Calculated properties

GGA-PBEsol run on BaNi2As2 (C2/m), -1.6% biaxial strain in the (001) plane finished: calculated VBM–CBM gap = 0.0 eV; vs measured: unstrained BaNi2As2 (C2/m): band gap = 0 eV (a metal, no gap)
PET-OMat-S (machine-learned potential) run on ordered Ta0.5Nb0.5N (Pmma, #51) finished: compression modulus = 338 GPa
GGA-PBE run on Ba2ZnTeO6 (Fm-3m, #225), +2% biaxial strain in the (001) plane finished: total energy per atom referenced to zero strain = 3.447 meV/atom, direction-averaged in-plane stress σip (positive for tension) = 1.790 GPa
GGA-PBEsol run on α-quartz silicon(IV) oxide (P3_221, #154) finished: softest optical mode frequency at q = 0 (negative if unstable) = 121.5 1/cm, average high-frequency dielectric constant = 2.482, directionally averaged long-wavelength refractive index = 1.575, birefringence (ne − no) = 0.010; vs measured: electronic permittivity = 2.4 (α-quartz), refractive index = 1.553 (quartz, at 589.3 nm, 293 K), size of the birefringence = 0.009 (quartz, amethyst quartz)
PBE+U run on NaCoTiO4 (Pnma, #62) finished: a-axis length = 8.928 angstrom, b-axis length = 2.912 angstrom, c-axis length = 11.34 angstrom
MACE-MPA-0 (machine-learned potential) run on In2GaPAs2 (Cm, #8) finished: softest optical mode frequency at q = 0 (negative if unstable) = 47.65 1/cm
PBE+D3(BJ) run on ordered W0.25Mo0.75S2 (Pmm2, #25), +3.6% shear strain between [100] and [010] finished: static εr = 13
LDA run on PdAsSe (Immm, #71) finished: DOS within ~0.2 eV of EF = 0.556 states/eV per atom
GGA-PBEsol run on InGa2Al2P5 (R3m, #160) finished: a-axis length = 3.913 angstrom, c-axis length = 48.08 angstrom, density ρ = 3.618 g/cm3, mean nearest-neighbour distance = 2.374 angstrom, minimum first-shell coordination distance d_min of P = 2.351 angstrom, largest P–ligand distance in the first coordination shell = 2.534 angstrom
GGA-PBE run on TaReSe4 (P-6m2, #187), at 1.5 GPa finished: DOS within ~0.2 eV of EF = 0.786 states/eV per atom
PET-MAD-S 1.6 (machine-learned potential) run on La3Si7 (Cmmm) (remark: without LO-TO splitting) finished: highest Γ-point phonon frequency = 362 1/cm
LDA+U run on Bi2FeAlO6 (R3, #146) (remark: not the ground state) finished: total magnetic moment per atom = 0.5 μB per atom
EAM (force field) run on iron palladium (R-3m, #166) finished: V/N = 13 Å3/atom
CHGNet 0.3.0 (machine-learned potential) run on stannite CZGeS finished: compression modulus = 68 GPa
revTPSS run on WC-type niobium(III) nitride, -1.2% biaxial strain in the (10-10) plane finished: V/N = 11 Å3/atom; vs measured: unstrained NbN (P-6m2): volume = 10.44 Å³/atom (diffraction)
r²SCAN run on ordered Zn0.5Cd0.5Se (P3m1, #156) finished: V/N = 26 Å3/atom
PBE+U run on yttrium orthocobaltite (Pnma, #62) finished: ΔEf = -2.6 eV per atom
PET-MAD-S 1.6 (machine-learned potential) run on MgCd4ZnS6 (P3m1), +2.4% biaxial strain in the (10-10) plane finished: V/N = 24 Å3/atom
GGA-PBE run on Pd2NiAg (F-43m, #216), at 10 GPa finished: total magnetic moment per atom = 0.2 μB per atom
LAK run on Ba2CeMoSe6 (P4/mmm, #123) (remark: doubtful) finished: total magnetic moment per atom = 0.2 μB per atom
GGA-PBE run on CdBi2 (P6/mmm) (remark: without LO-TO splitting) finished: highest Γ-point phonon frequency = 77 1/cm
HSE06 run on AlBSb2 (Pmma, #51), at 3 GPa finished: calculated VBM–CBM gap = 0.0 eV
r²SCAN run on Fe13Mn3 (P4/mmm, #123) finished: DOS within ~0.4 eV of EF = 0.981 states/eV per atom, spin polarization ratio near the Fermi energy = -26.27 %, maximum atom-resolved spin moment = 3.085 μB
PET-OMAD-S (machine-learned potential) run on Na8IrPtO8 (P4/m, #83) finished: V/N = 13 Å3/atom
GGA-PBEsol run on CaGa2Al2 (C2/m, #12) finished: mean Ca-site bond distance (CN = 16) = 3.392 angstrom
GGA-PBEsol run on P3Sb (Pm, #6) (remark: doubtful) finished: mean Fermi speed = 4.698 10⁵ m/s
GGA-PBEsol run on Hf2HgN2 (P4mm) finished: V/N = 18 Å3/atom
GGA-PBEsol run on Co4HfZrSi4 (C2/m, #12), -3% uniaxial strain along [100] finished: a-axis length = 9.962 angstrom, b-axis length = 3.742 angstrom, c-axis length = 7.445 angstrom, density ρ = 7.897 g/cm3, mean nearest-neighbour distance = 2.332 angstrom, minimum first-shell coordination distance d_min of Co = 2.202 angstrom
GGA-PBE run on HfSi3O8 (P2) finished: static εr = 19
MACE-MPA-0 (machine-learned potential) run on Cd5HgTe6 (P3m1, #156) (remark: without LO-TO splitting) finished: highest Γ-point phonon frequency = 145 1/cm
revPBE run on ordered Ge0.75Si0.25 (P-4m2, #115) finished: G_VRH = 51.33 GPa, Hill-averaged Young's modulus = 120.9 GPa, elastic stiffness coefficient c11 = 130.7 GPa, elastic stiffness coefficient c12 = 16.65 GPa, elastic stiffness coefficient c13 = 39.13 GPa, elastic stiffness coefficient c33 = 112.1 GPa
PET-MAD-S 1.6 (machine-learned potential) run on Al2CS (R-3m, #166) (remark: without LO-TO splitting) finished: highest Γ-point phonon frequency = 566 1/cm